Crystal & Space group & Case & expt. & Method & Remark & Result \\
\hline
Ba1 Cs2 Te4 Zn2 & C2/m & - & - & SevenNet-0+D3(BJ) (machine-learned potential) & - & bulk elastic modulus 15 GPa \\
B1 C1 Cu2 In2 Rh4 & I4/mmm & - & - & hybrid DFT (HSE06) & - & DOS within ~0.2 eV of E$_{F}$ 0.185 states/eV per atom \\
Ca5CrNi2O8 & P4/mmm & - & - & SevenNet-0 (machine-learned potential) & without LO-TO splitting & highest-frequency Γ mode without LO–TO splitting 535 1/cm \\
Ga1 Mn7 & I4/mmm & - & - & AM05+SOC & - & DOS within ~0.2 eV of E$_{F}$ 1.392 states/eV per atom; largest atomic spin magnetic moment 2.338 μB; maximum on-site orbital magnetic moment (absolute value) 0.006 μB \\
AsS & C2/c & - & volume = 25.38 Å³/atom (diffraction) & DFT (LDA) & - & volume 21.6 Å³/atom \\
La1 O6 Ru2 Sc1 & C2/m & - & - & DFT (LDA) & doubtful: it includes the strain energy of another functional's geometry & E$_{form}$ -2.19 eV atom⁻¹ \\
Mo1 Nb1 Te4 & Amm2 & - & - & revTPSS & - & DOS within ~0.2 eV of E$_{F}$ 0.596 states/eV per atom \\
Fe2 Ir5 & Immm & - & - & MACE-MPA-0 (machine-learned potential) & not the ground state & E$_{form}$ -0.03 eV atom⁻¹ \\
ordered Ba$_{0.25}$Ca$_{0.75}$O & Cmmm & under 1.5 GPa pressure & - & rigid-ion Morse (force field) & - & volume 15.0 Å³/atom \\
Ag1 As1 O4 Zn1 & I$\bar{4}$ & - & - & DFT-PBEsol & - & computed minimum direct band gap 1.263 eV \\
Ir2 La1 Y1 Zn1 & Pmmn & - & - & DFT (r2SCAN) & - & DOS within ~0.4 eV of E$_{F}$ 0.526 states/eV per atom \\
Fe3Pb & P63/mmc & - & - & DFT-PBEsol & - & volume 14.3 Å³/atom \\
Ag1 Br1 O1 Pb1 & P4/nmm & - & - & rVV10 & - & E$_{form}$ -0.81 eV atom⁻¹ \\
LiAlSe2 & R3m & - & - & vdW-DF-cx & - & volume 23.3 Å³/atom \\
C2 F6 O6 S2 Zn1 & R$\bar{3}$ & - & - & r²SCAN+D3(BJ) & - & computed E$_{gap}$ 6.73 eV \\
Ca2 Ga2 O5 & Ima2 & - & - & mBJ & - & computed minimum direct band gap 4.414 eV \\
C1 Ge2 Si3 & Imm2 & under 6 GPa pressure & - & optB88-vdW & - & DOS within ~0.2 eV of E$_{F}$ 0.082 states/eV per atom \\
Ba2 O6 Sn1 Zr1 & P4/mmm & - & - & r²SCAN+rVV10 & doubtful & harmonic average of the effective mass of holes over crystal directions 1.191 m_0 \\
Ti$_{2}$InN MAX phase & - & -2.4% axial strain in the [1$\bar{1}$00] direction & - & LAK & - & DOS within ~0.2 eV of E$_{F}$ 0.486 states/eV per atom \\
Ba4 Co1 Cu1 Si6 & Fmm2 & - & - & DFT-PBEsol & - & net magnetic moment μ 0.09 Bohr magnetons per atom \\
C$_{8}$H$_{7}$BrO$_{2}$Ru & P$\bar{1}$ & under 4 GPa pressure & C8H7BrO2Ru (P-1): a = 6.108, b = 6.854, c = 11.658 Å (single crystal, 150 K, single-crystal X-ray diffraction, on the paper's own axes) & r²SCAN+D3(BJ) & - & lattice constant a 6.143 Å; b-axis length 7.072 Å; lattice constant c 9.023 Å; D$_{calc}$ 2.843 g cm⁻³; mean distance to the closest neighbouring atom 1.227 Å; distance from hydrogen to the closest atom in its first coordination shell 1.072 Å \\
As1 Au2 In1 Se4 & I$\bar{4}$ & - & - & hybrid DFT (HSE06) & - & conduction-band effective mass 0.28 m_0 \\
rhombohedral BaBiO3 & R-3 & +3.6% shear strain between [0001] and [11-20] & - & hybrid DFT (HSE06) & doubtful: the cells may differ in a second way, such as a distortion that only some of them made, so their differences needn't come from the stated change & mean distance to the closest neighbouring atom 2.249 Å; distance from barium to the closest atom in its first coordination shell 2.716 Å; longest Ba bond length in the first coordination shell 2.808 Å \\
Ru3Pt & Imm2 & +4.5% shear strain between [100] and [010] & - & WC & - & DOS within ~0.2 eV of E$_{F}$ 1.078 states/eV per atom; average electron speed at the Fermi level 3.802 10⁵ m/s \\